Calculated properties

According to r2SCAN+U, double perovskite Ba2CoWO6 has a magnetic moment per atom of 0.00 μB per atom. When it is measured, the saturation moment per atom is 0.21 μB (in a saturating field, 1.6 K, pulsed-field magnetization). According to r2SCAN+U, NiCr2O7 in R-3 (remark: the magnetic order is undecided) has a magnetic moment per atom of 0.05 μB per atom.